PET-OMat-S (machine-learned potential) run on Nd2NiO4 (I4/mmm), -2% (110) biaxial strain finished: atomic volume = 13.5 Å³ per atom [experiment: unstrained Nd2NiO4 (I4/mmm): volume 12.96 Å³/atom (diffraction)]
DFT (PBEsol) run on TaNi3Cu3Ga (Pmmm), under uniaxial strain of -0.8% in the [100] direction finished: atomic volume = 12.0 Å³ per atom
RPBE+D4 run on luzonite Ga3AlAs4 (P-43m) finished: atomic volume = 22.3 Å³ per atom
DFT-LDA run on Sr4ICl7 (Pm) finished: atomic volume = 24.8 Å³ per atom
Tersoff (force field) run on Ge5Si (P3m1), +2.25% (11-20) biaxial strain finished: atomic volume = 22.9 Å³ per atom
PET-OMAD-S+D3(BJ) (machine-learned potential) run on Mg2Zn5O7 (R3m), at 16 GPa finished: atomic volume = 10.6 Å³ per atom
SevenNet-l3i5 (machine-learned potential) run on Si3GeSn2 (I-4m2), at 1 GPa finished: atomic volume = 25.3 Å³ per atom
CHGNet 0.3.0 (machine-learned potential) run on Fe3NiN (Pm-3m) finished: atomic volume = 10.6 Å³ per atom
SevenNet-0 (machine-learned potential) run on In2AlN3 (P63mc) finished: atomic volume = 14.2 Å³ per atom
MACE-MPA-0 (machine-learned potential) run on BFN (P4/mmm) finished: atomic volume = 14.0 Å³ per atom
LAK run on MnCo (P4/mmm) (remark: doubtful) finished: atomic volume = 13.6 Å³ per atom
SevenNet-l3i5 (machine-learned potential) run on Sr2RuNbO6 (P4/mmm) finished: atomic volume = 13.2 Å³ per atom
PET-OMat-S (machine-learned potential) run on GeSi3 (P21/m), at 1.5 GPa finished: atomic volume = 20.8 Å³ per atom
SevenNet-l3i5 (machine-learned potential) run on Sc2AlN3 (P-3m1), at 3 GPa finished: atomic volume = 10.3 Å³ per atom
MACE-MPA-0+D3(BJ) (machine-learned potential) run on CdZnS2 (P63mc), +1% (10-10) biaxial strain finished: atomic volume = 22.5 Å³ per atom
PET-OMAD-S (machine-learned potential) run on SrTiPt2Ga2 (Imm2), at 2 GPa finished: atomic volume = 18.6 Å³ per atom